First-principles data

According to MACE-MPA-0 (machine-learned potential), GeWO5 (Pm, #6) has a volume of 12.0 Å³ per atom.
At the PBEsol level, HfRh3 (Pm-3m) (-3.6% biaxial strain in the (001) plane) shows a volume of 14.3 Å³ per atom. In experiments on unstrained HfRh3 (Pm-3m), the volume is 14.96 Å³/atom (diffraction).
At the MACE-MPA-0 (machine-learned potential) level, ZnCd3O4 (P-43m, #215) shows a volume of 15.7 Å³ per atom.
According to SevenNet-l3i5 (machine-learned potential), CdZnSe2 (R3m) has a volume of 26.7 Å³ per atom.
According to MACE-MPA-0 (machine-learned potential), AlH3 (R-3c, #167) ((0001) plane strained biaxially by -0.8%) has a volume of 8.8 Å³ per atom. Experimentally, unstrained AlH3 (Pnnm) has a volume of 9.52 Å³/atom (293 K, diffraction).
According to PBEsol, zinc-blende InP (F-43m) (+1.6% uniaxial strain along [001]) has a volume of 25.5 Å³ per atom. In the lab, unstrained InP (F-43m) shows a volume of 25.03 Å³/atom (diffraction).
According to r2SCAN, Al2ScInN4 (P2/m, #10) (+1.6% uniaxial deformation along [001]) has a volume of 10.2 Å³ per atom.
At the PBEsol level, Pb2BiNbO6 (Pmm2, #25) shows a volume of 16.7 Å³ per atom.